DFT results

GGA-PBE run on α-ZrSi finished: unit-cell edge length a = 7.023 angstrom, unit cell dimension b = 3.800 angstrom, unit-cell parameter c = 5.323 angstrom; vs experiment: a = 6.968, b = 3.778, c = 5.291 Å (diffraction, on the paper's own axes)
GGA-PBE run on orthorhombic CsCeCdSe3 (No. 63) finished: formation energy per atom = -1.36 eV per atom
rev-vdW-DF2 run on 2H-SnS2 finished: shear modulus (isotropic average) = 21.2 GPa, E (polycrystalline average) = 52.6 GPa, isotropic Poisson ratio ν = 0.242, elastic stiffness c11 = 121 GPa, elastic stiffness c12 = 31.9 GPa, elastic stiffness c13 = 13.2 GPa
HSE06 hybrid DFT run on monoclinic RbAuCl4 (No. 15) finished: unit-cell edge length a = 12.660 angstrom, unit cell dimension b = 6.019 angstrom, unit-cell parameter c = 10.286 angstrom, beta = 101.93 deg; vs experiment: b = 5.902 Å (crystal structure determination, on the paper's own axes)
revPBE run on thenardite (Na2SO4) finished: high-frequency relative permittivity = 2.17
optB86b-vdW run on half-Heusler NbFeSb finished: calculated band gap = 0.55 eV; vs experiment: band gap 0.41 eV (room-temperature FTIR reflectance)
optB88-vdW run on cubic GdB6 (No. 221) finished: calculated band gap = 0.00 eV
B3LYP run on beta-PbF2 finished: highest Γ-point phonon frequency including LO-TO splitting = 319 1/cm, zone-centre longitudinal optic mode frequency = 319 1/cm; vs experiment: zone-centre LO phonon 340 cm⁻¹ (fluorite, 100 K)
PBE0 run on double perovskite Sr2CaWO6 (No. 14) finished: formation energy per atom = -2.86 eV per atom
GLLB-SC run on orthorhombic In2Te3 (No. 44), lattice parameters and atomic positions from r2SCAN+rVV10 finished: calculated band gap = 0.82 eV; vs experiment: In2Te3 (F-43m): band gap 1.2 eV
optB88-vdW run on spinel Ni3S4 finished: formation energy per atom = -0.46 eV per atom; vs experiment: formation enthalpy -301.2 kJ/mol, or -0.446 eV/atom (298 K)
B3LYP run on RTP (RbTiO(PO4)) finished: bulk modulus B0 = 83 GPa
r2SCAN0 run on cubanite (CuFe2S3) (Pnma) finished: Fe spin moment = 3.67 μB; vs experiment: ordered moment 3.2 μB (for Fe, roughly)
r2SCAN meta-GGA run on cubic Co2FeSi (No. 225) finished: unit-cell edge length a = 5.600 angstrom; vs experiment: a = 5.64 Å (298 K)
r2SCAN meta-GGA run on rhombohedral Bi (R-3m) finished: shear modulus (isotropic average) = 13.9 GPa, E (polycrystalline average) = 35.9 GPa, isotropic Poisson ratio ν = 0.292, elastic stiffness c11 = 72.3 GPa, elastic stiffness c12 = 24.0 GPa, elastic stiffness c13 = 19.9 GPa; vs experiment: shear modulus 12.4 GPa (rhombohedral), Young's modulus 31.7 GPa (298 K), Poisson's ratio 0.33 (293 K, isotropic solid), C11 63.7 GPa (trigonal, single crystal, 298 K, adiabatic), C12 24.5 GPa (4.2 K, ultrasonic pulse echo), C13 24.9 GPa (290 K, ultrasonic pulse echo overlap)
BEEF-vdW run on tetragonal SrMoO4 (remark: without LO-TO splitting) finished: top zone-centre optical mode = 862 1/cm; vs experiment: highest zone-centre phonon 886 cm⁻¹ (powder, FT-Raman)
r2SCAN meta-GGA run on CaB3O3(OH)5·4H2O (P21/c) finished: bulk modulus B0 = 30 GPa
QSGW run on tetragonal CsAuI3 perovskite, lattice parameters and atomic positions from r2SCAN+rVV10 finished: calculated band gap = 1.21 eV; vs experiment: band gap 1.31 eV (mixed-valence double perovskite, direct)
PBE+U run on cubic Ca4Al6WO16 (No. 217) finished: formation energy per atom = -3.18 eV per atom
RPBE run on orthorhombic OsB2 finished: atomic volume = 9.4 Å³ per atom; vs experiment: volume 9.18 Å³/atom (diffraction)
G0W0 and the Bethe-Salpeter equation, for the lowest exciton, which may be dark or indirect run on triclinic LiSrAl3N4 (No. 2), structure relaxed at the r²SCAN level (remark: estimated for the indirect exciton, with the direct one at 4.76 eV) finished: calculated optical band gap = 4.43 eV; vs experiment: optical gap 4.7 eV
r2SCANh run on monoclinic Cu2GeS3 (Cc), on the r2SCAN structure finished: calculated band gap = 1.03 eV; vs experiment: band gap 1.59 eV (exciton photoluminescence)
PBE+U run on rhombohedral CrBr3 (No. 148) (remark: the highest polar mode's) finished: TO phonon frequency at Γ = 290 1/cm
BLYP run on Bi2CdS4 (C2/m) finished: formation energy per atom = -0.41 eV per atom
TASK run on rutile TiO2, structure relaxed at the r²SCAN level finished: calculated minimum direct band gap = 2.57 eV; vs experiment: smallest direct gap 3.2 eV (rutile)
r2SCAN meta-GGA run on dysprosium gallium garnet (Dy3Ga5O12) finished: atomic volume = 11.5 Å³ per atom; vs experiment: volume 11.65 Å³/atom (300 K, diffraction)
revTPSS run on cubic HgF2 (No. 225) finished: atomic volume = 14.4 Å³ per atom; vs experiment: volume 14.17 Å³/atom (diffraction)
G0W0 from r2SCAN run on Rb2CuVS4 (Fddd), on the r2SCAN+rVV10 structure finished: calculated band gap = 2.49 eV
HSEsol run on o-Fe7C3 (No. 62) finished: net magnetic moment μ = 1.87 μB/atom
vdW-DF2 run on rhombohedral KBiSe2 (No. 166) finished: atomic volume = 33.2 Å³ per atom; vs experiment: volume 30.22 Å³/atom (298 K, diffraction)
vdW-DF2 run on B6P (R-3m) finished: unit-cell edge length a = 6.031 angstrom, unit-cell parameter c = 11.931 angstrom; vs experiment: a = 5.992, c = 11.861 Å (rhombohedral, ceramic, hexagonal setting, powder X-ray diffraction)
AM05 run on Heusler Ni2VSn (Fm-3m) finished: unit-cell edge length a = 5.961 angstrom; vs experiment: a = 6.04 Å (L2_1)